{"formula": "La4Al2O (lanthanum aluminum oxide)", "sg": "I4/mmm", "xc": "PBEsol", "bulk elastic modulus [GPa]": 56}
{"formula": "Br6I3LiNa2", "sg": "C2/m", "xc": "PET-OMat-S (machine-learned potential)", "V/N [Å³ per atom]": 37.1}
{"formula": "Mg2Cd2Hg2Te5S", "sg": "C2", "xc": "r2SCAN", "V/N [Å³ per atom]": 32.8}
{"formula": "Ga3AlN2P2", "sg": "Cmm2", "xc": "HSE06", "lowest zone-center optical phonon frequency (negative if imaginary) [1/cm]": 130.5}
{"formula": "MgZn2O3 (magnesium zinc oxide)", "sg": "P3m1", "case": "(0001) biaxial strain, ε = +3%", "xc": "PBEsol", "lowest zone-center optical phonon frequency (negative if imaginary) [1/cm]": 80.17, "mean κ_lat (T = 300 K) [W/(m K)]": 29.04, "basal-plane (⊥ c) lattice thermal conductivity at T = 300 K [W/(m K)]": 32.27, "κ_L along the c axis at 300 K [W/(m K)]": 22.56, "average lattice thermal conductivity of the isotopically pure crystal at 300 K [W/(m K)]": 30.80}
{"formula": "Ba-Ca-Al compound BaCa2Al", "sg": "P4/mmm", "xc": "LDA", "V/N [Å³ per atom]": 33.5}
{"formula": "Cd3S4SeZn2", "sg": "R3m", "case": "-0.5% strain applied along the [11-20] axis", "xc": "PBEsol", "energy difference ΔE with respect to the unstrained lattice [meV/atom]": 0.106, "σ_uniaxial (tensile > 0) [GPa]": -0.295}
{"formula": "Ba4OSe3", "sg": "R-3m", "xc": "SevenNet-l3i5 (machine-learned potential)", "C44 [GPa]": 20.35, "Poisson's ratio (Voigt–Reuss–Hill average)": 0.394, "polycrystalline longitudinal sound velocity [km s⁻¹]": 3.023, "transverse acoustic velocity v_T in polycrystalline form [km s⁻¹]": 1.267, "Θ_D (elastic) [K]": 133.1}
{"formula": "W-Ru-Ag compound WRu2Ag", "sg": "Cmcm", "xc": "r2SCAN+SOC", "mean density of states in a window of roughly ±0.2 eV centred on E_F [states/eV per atom]": 0.958}
{"formula": "Rb2CdF4 (rubidium cadmium fluoride)", "sg": "I4/mmm", "xc": "vdW-DF2", "remark": "without LO-TO splitting", "highest Γ-point phonon frequency [1/cm]": 413}
{"formula": "CuCd2GaS4 (copper cadmium gallium sulfide)", "sg": "I-4", "xc": "HISS", "calculated electronic band gap [eV]": 2.46}
{"formula": "Sc3InN4 (scandium indium nitride)", "sg": "P4/mmm", "case": "+1.5% strain applied along the [001] axis", "xc": "PBEsol", "calculated lowest direct bandgap [eV]": 0.254}
{"formula": "SrRhIrGe2 (strontium rhodium iridium germanide)", "sg": "I-4m2", "xc": "PBEsol", "bulk elastic modulus [GPa]": 105}
{"formula": "tetragonal scheelite BiO4V", "case": "(001) biaxial strain, ε = +2%", "xc": "DD-r2SCANH", "calculated electronic band gap [eV]": 3.54}
{"formula": "Au-Cu compound Au2Cu", "sg": "I4/mmm", "xc": "r2SCAN", "V/N [Å³ per atom]": 15.6}
{"formula": "Hf-Au-Zn-In compound HfAuZnIn", "sg": "F-43m", "xc": "PBEsol", "lowest zone-center optical phonon frequency (negative if imaginary) [1/cm]": 91.13, "electron mean free path at 300 K [nm]": 5.189}
{"formula": "BrClLuScSe2", "sg": "Pmm2", "case": "using the LuScS2BrCl cell parameters", "xc": "DD-RSH-CAM", "calculated lowest direct bandgap [eV]": 3.052}
{"formula": "D019 Co3Mo", "xc": "MACE-MPA-0 (machine-learned potential)", "enthalpy of formation [eV per atom]": -0.04, "observed": "formation enthalpy = -21.2 kJ/mol (298 K, solid-electrolyte emf data)"}
{"formula": "In3GaP3Bi", "sg": "Pmm2", "xc": "HSE06", "calculated electronic band gap [eV]": 0.00}
{"formula": "BaTaN2 (barium tantalum nitride)", "sg": "R-3m", "xc": "PBEsol", "bulk elastic modulus [GPa]": 181}
{"formula": "Ge3Si", "sg": "Pmma", "case": "(010) biaxial strain, ε = +1.5%", "xc": "GFN1-xTB (tight binding)", "lowest zone-center optical phonon frequency (negative if imaginary) [1/cm]": 56.21}
{"formula": "MgTi2Au3", "sg": "P4/mmm", "xc": "SevenNet-l3i5 (machine-learned potential)", "remark": "doubtful: it relaxed to a cell whose proportions differ from the given one's by over 8%", "enthalpy of formation [eV per atom]": -0.47}
{"formula": "Ir3Ge (iridium germanide)", "sg": "I4/mcm", "case": "using the Ir3Si cell parameters", "xc": "r2SCAN", "mean density of states in a window of roughly ±0.2 eV centred on E_F [states/eV per atom]": 0.529}
{"formula": "CsKH2Br4", "sg": "I422", "xc": "PBEsol", "remark": "doubtful: two programs disagree under PBEsol; without LO-TO splitting", "highest Γ-point phonon frequency [1/cm]": 1002}